| Formula | Space group | Case | Theory | Remark | Result | expt. |
|---|---|---|---|---|---|---|
| sulvanite Cu3VS4 | P-43m | - | r2SCAN | - | D_calc 3.95 g/cm3; ΔE vs. competing phases -122 meV/atom; atomisation energy per atom 4.24 eV per atom | density 4 g/cm³ (sulvanite) |
| ZnBa2O3 | C2/c | - | the study of doping limits (r2SCAN, against HSE06's band edges) | - | n-type doping limit below the CBM 0.92 eV; p-type pinning level E_pin − E_VBM 0.47 eV | - |
| Zn3La3Si2 | Cmcm | - | r2SCAN | - | ΔE_f -0.56 eV per atom | - |
| Cd2Hf4O | C2/m | - | r2SCAN | - | net magnetization 0.00 μ_B/atom | - |
| MgCdZn2Te4 | I-42m | - | r2SCAN | - | D_calc 5.13 g/cm3; ΔE vs. competing phases 16 meV/atom; atomisation energy per atom 2.53 eV per atom | - |
| MoTi4N4 (001) | I4/m | - | RPBE | - | RPBE ΔE_ads(*N) -1.95 eV | - |
| In4YCa3 (110) | P4/mmm | - | r2SCAN | - | surface energy γ 0.73 J/m^2 | - |
| In2Zn3Te6 | R3 | - | r2SCAN+rVV10 | - | modulus of rigidity (G) 19 GPa; modulus of elasticity 50 GPa | - |
| In3AlP4 | P-43m | - | HSE06 | - | calculated min. direct gap 2.08 eV; calculated band gap including spin-orbit coupling 2.05 eV | In3AlP4 (alloy, P63mc): band gap 2.05 eV (nanostructure, 300 K, cathodoluminescence) |
| normal spinel TiMg2O4 | - | neutral O vacancy | r2SCAN | - | change in net magnetic moment per vacancy 0.00 μB | - |
| VS2I2 | P-1 | - | r2SCAN+D4 | - | modulus of rigidity (G) 9 GPa; modulus of elasticity 23 GPa | - |
| UErTe4 | Imm2 | - | r2SCAN+rVV10 | 4f moments left out | max. atomic moment 2.37 μB; net magnetization 0.00 T; absolute spin polarisation at the Fermi level 0.00 %; min(E_non-FM) − E_FM -6 meV per magnetic atom | - |
| Bi2La2Ca | P4/mbm | - | r2SCAN+rVV10 | - | net magnetization 0.00 μ_B/atom | - |
| PdNi7Si8 (011) | P-1 | no spin | PBEsol | - | surface energy γ 1.96 J/m^2 | - |
| VCu2CsSe4 (010) | Ama2 | - | r2SCAN+rVV10 | - | surface energy γ 0.23 J/m^2 | - |
| RuMnAs4 | P2/m | - | r2SCAN | - | net magnetization 0.00 μ_B/atom | - |